LiAgGa2S4 [I-42m] by vdW-DF2 -> E_form -0.89 eV atom⁻¹
Te2Se [P63mc], at 1.5 GPa by HISS -> calculated direct gap Eg,dir 0.851 eV
SbS2 [C2/m] by rev-vdW-DF2 -> highest zone-center phonon frequency of the computed cell 446.6 cm⁻¹
TiFe2Pb [Fm-3m] by HSE06 -> lowest zone-center optical phonon frequency (negative if imaginary) 205.1 cm⁻¹
L12 TiRh3, +3% [001] uniaxial strain, lateral dimensions fixed by HSE06 -> lowest zone-center optical phonon frequency (negative if imaginary) 147.2 cm⁻¹
Ge3Te4 [R-3m], keeping the Sn3Te4 lattice by r2SCAN+rVV10 -> calculated band gap 0.00 eV
BiTeBr [P2_1/m] by HSE06+D3 -> atomic volume 36.7 Å³/atom
CdIn2O4 [P-42m] by B3LYP -> calculated band gap 2.35 eV
Sc2Al3AgSe8 [Imm2] by PET-MAD-S 1.6 (machine-learned potential) -> bulk elastic modulus 66 GPa
LaYGa2Zn2 [P-3m1] by PBEsol (remark: without LO-TO splitting) -> highest optical phonon frequency at Γ 217 cm⁻¹
Cd3Hg3S2Se4 [P3m1] by PET-OMat-S (machine-learned potential) (remark: without LO-TO splitting) -> highest optical phonon frequency at Γ 259 cm⁻¹
TiHfSSe3 [P3m1], at 1 GPa by rVV10 -> atomic volume 22.8 Å³/atom
BaO4I2 [Ccce] by SOGGA (remark: doubtful: it includes the strain energy of another functional's geometry) -> E_form -1.13 eV atom⁻¹
Ag5Zn [Pmmm] by MACE-MPA-0 (machine-learned potential) (remark: without LO-TO splitting) -> highest optical phonon frequency at Γ 148 cm⁻¹
TiMo2SiC4 [P3m1] by PBEsol -> bulk elastic modulus 210 GPa
TiSi4C5 [I-4] by r2SCANh -> calculated direct gap Eg,dir 2.788 eV
Li7TaO6 [R3], -1.2% uniaxial strain along [0001] by PET-MAD-S 1.6+D3(BJ) (machine-learned potential) -> total energy per atom referenced to zero strain 0.677 meV atom⁻¹, uniaxial tensile stress (negative in compression) -1.982 GPa
FrRbTiCl6 [F-43m] by r2SCAN (remark: doubtful) -> directional harmonic mean hole mass ⟨1/mh*⟩⁻¹ 2.135 mₑ
As2Se3 [C2/m], -1% uniaxial strain along [010] by PBE0 -> calculated direct gap Eg,dir 1.710 eV [experiment: unstrained As2Se3 (phase not stated): smallest direct gap 2.0 eV (single crystal, 300 K, optical absorption)]
LaGaSe2 [R-3m] by r2SCAN50 -> calculated direct gap Eg,dir 4.304 eV
LuH2Br [R-3m] by optPBE-vdW -> bulk elastic modulus 38 GPa
Al5P2AsSb2 [R3m] by r2SCAN+SOC -> E_form -0.46 eV atom⁻¹
CaMg2Ga2N4 [Cm] by evGW0@r2SCAN -> calculated direct gap Eg,dir 3.001 eV
Zr2BiSb [R3m], uniaxial strain ∥ [0001]: -2.25% by HISS -> average DOS within approximately ±0.2 eV of the Fermi level 0.170 states/eV per atom, Fermi velocity averaged over the Fermi surface 3.245 10⁵ m/s
SrPd2SiP [I4mm], on the lattice of SrPd2GeP by HSE06 (remark: without LO-TO splitting) -> highest optical phonon frequency at Γ 323 cm⁻¹
Cs2PdBr3Cl [Amm2] by PBEsol -> atomic volume 39.4 Å³/atom
WVS3Se [P3m1], +1.5% biaxial strain parallel to (0001), zero out-of-plane strain by rVV10 -> net magnetic moment μ 0.14 μ_B/atom
FePt3 [I4/mmm] by HSE06 -> net magnetic moment μ 1.19 μ_B/atom [experiment: FePt3 (disordered, Fm-3m): saturation moment per atom 1 μB (disordered by plastic deformation, 24.9 at.% Fe)]
Sr4ZrPb3O12 [P-1], +0.8% equibiaxial strain in (010) by HISS -> calculated band gap 2.68 eV
Ca2BiI [R-3m] by vdW-DF-cx (remark: doubtful: it includes the strain energy of another functional's geometry) -> E_form -1.40 eV atom⁻¹
Cs2AgBiBr6 double perovskite, +0.5% equibiaxial strain in (001) by HSE06 -> calculated direct gap Eg,dir 3.260 eV, total energy per atom referenced to zero strain 0.165 meV atom⁻¹, average in-plane stress (tensile positive) 0.156 GPa [experiment: Cs2AgBiBr6 (Fm-3m): smallest direct gap 2.5 eV (film, optical absorption)]
GaAl6As5Sb2 [R3m] by r2SCAN (remark: without LO-TO splitting) -> highest optical phonon frequency at Γ 385 cm⁻¹